| crystal | symmetry | system | lab value | method | average volume per atom [Å^3/atom] |
|---|---|---|---|---|---|
| PtGe2 | Pnnm | +1% biaxial strain in the (001) plane | unstrained PtGe2 (Pnnm): volume 17.39 Å³/atom (diffraction) | HISS | 17.5 |